First-principles data

At the r2SCAN level, Nb2CoAl4 [Cm] (spins ferromagnetic) shows a calculated energy band gap of 0.00 eV. At the HSE06 level, MoTi₃C₄ [R-3m, #166] shows a calculated energy band gap of 0.00 eV. At the r²SCANh level, Na₃LaTe₃ [R-3, #148] shows a calculated energy band gap of 3.09 eV. According to HSE06, SiO₂ [P6₃22, #182] has a calculated energy band gap of 7.27 eV. Experiment gives SiO2 (amorphous, fused silica) a band gap of 9.0 eV (298 K). At the PBEsol level, LaAgTiO4 [P4/nmm] (at 9 GPa) shows a calculated energy band gap of 1.81 eV. At the PBE0 level, β-Li3TaO4 [C2/c] shows a calculated energy band gap of 6.90 eV. Experiment gives it a smallest direct gap of 4.85 eV (diffuse reflectance). According to HSE06, WHg₃N₄ [I-42m, #121] (-2% [001] uniaxial strain) has a calculated energy band gap of 0.81 eV. At the SCAN level, YBaLiICl₅ [P1, #1] shows a calculated energy band gap of 4.50 eV.